* nitratine (sodium nitrate) (R-3c, #167), -0.75% biaxial strain parallel to (11-20): DFT-PBE lattice parameter a 5.140 Å, unit-cell edge length c 16.91 Å, crystal density 2.175 g/cm³, average distance from each atom to its closest neighbor 1.498 Å, shortest center-to-vertex distance in the N coordination polyhedron 1.267 Å, d_max from N to its first coordination shell 1.268 Å; vs expt.: unstrained NaNO3 (R-3c): a = 5.075, c = 17.07 Å (diffraction), density = 2260 kg/m³ (solid)
* orthorhombic CoSrSiO4 (Pnma, #62): PBE+U lattice parameter a 11.64 Å, lattice parameter b 6.765 Å, unit-cell edge length c 4.875 Å
* trigonal AgHgBrI (P3m1, #156), 1.5 GPa: PBE+D3(BJ) lattice parameter a 4.059 Å, unit-cell edge length c 23.39 Å, crystal density 7.691 g/cm³, average distance from each atom to its closest neighbor 2.868 Å, shortest center-to-vertex distance in the Hg coordination polyhedron 2.874 Å, d_max from Hg to its first coordination shell 3.441 Å
* La2PbTiO6 (R-3): DFT-PBEsol lattice parameter a 6.060 Å, unit-cell edge length c 13.90 Å, crystal density 7.089 g/cm³, average distance from each atom to its closest neighbor 2.099 Å